Simulation summary

Within LDA, a neutral Vac$_{\mathrm{Br}}$ center in Sr$_4$SiIBr$_3$ (space group P-43m) (36-atom cell) (remark: doubtful) is found to have a total spin magnetic moment of the cell of 0.193 μB and a highest spin magnetic moment among all atomic sites of 0.003 μB.

Within PBE+D3(BJ), a sheet of TiSSe (space group R3m) (3 layers) is found to have an energy of cleavage of 0.50 J/m2.

Li$_6$VBr$_4$Cl$_4$ (space group I4/mmm) was studied in PET-OMat-S (machine-learned potential), where its Debye temperature Θ$_D$ from the average sound velocity equals 274.6 K.

Within SevenNet-0 (machine-learned potential), the (11-20) surface of InGaAl2P4 (space group P3m1) (5.9 Å film) is found to have an E$_{surf}$ of 0.63 J/m2.

Within vdW-DF-cx, HfTi$_3$N$_4$ (space group R-3m) is found to have a DOS within ~0.4 eV of E$_F$ of 0.412 states/eV per atom.

A sheet of BaSnF4 (space group P4/nmm) (2 layers) was studied in SevenNet-0+D3(BJ) (machine-learned potential), where its energy of cleavage equals 0.22 J/m2.

Al4As3P (space group P-43m) was studied in RPBE, where its conduction-band effective mass equals 0.31 m0.

Within rev-vdW-DF2, Fe substituting for Ti (next to 3 Se and 3 Te) in Ti2SSe2Te (space group P3m1) (1 in 8) (remark: doubtful) is found to have a unit-cell parameter a of 3.439 Å, a cell parameter along the c axis of 12.84 Å, an average distance from the dopant site to its 6 nearest neighbors of 2.541 Å and a volume change per atom of -2.600 %.

Within PBE, the (001) surface of CoPdSi2 (space group P21) (13.8 Å film) is found to have a work function φ of 4.83 eV.

CoNiSi$_4$ (space group Pmmn) was studied in PBE, where its unit-cell parameter a equals 3.800 Å, its unit-cell parameter b equals 5.387 Å, its cell parameter along the c axis equals 7.615 Å, its ρ equals 4.899 g/cm^3, its mean nearest-neighbor separation equals 2.311 Å and its shortest interatomic distance equals 2.297 Å.

Within PBE, 3R-CaSi$_2$ (space group R-3m) (remark: doubtful) is found to have a DOS within ~0.4 eV of E$_F$ of 0.215 states/eV per atom.

Within PBE, the (100) surface of Sn$_2$SSe (space group Pmn2$_1$) (8.2 Å film) is found to have a theoretical direct gap E$_g$,dir of 1.030 eV.

Measurements on BN (hexagonal (layered), P63/mmc) find a smallest direct gap of 6.42 eV (film, 300 K, photocurrent excitation spectroscopy). The (10-10) surface of wurtzite BN (6.6 Å film) was studied in HSE06@PBE, where its theoretical direct gap E$_g$,dir equals 6.068 eV.

Within PBE, Ti$_3$CN$_2$ (space group P-3m1) is found to have a unit-cell parameter a of 3.025 Å and a cell parameter along the c axis of 7.409 Å.

Within rev-vdW-DF2, a F$_{\mathrm{C}}$ center in rhombohedral graphite (C) (space group R-3m) (1 in 32) is found to have a total spin magnetic moment of the cell of 0.942 μB and a highest spin magnetic moment among all atomic sites of 0.104 μB.

Within PBEsol, a neutral Vac$_{\mathrm{Ti}}$ center in Ti$_2$AlC MAX phase (space group P6$_3$/mmc) (32-atom cell, from the pure elements) is found to have a formation enthalpy of 5.88 eV.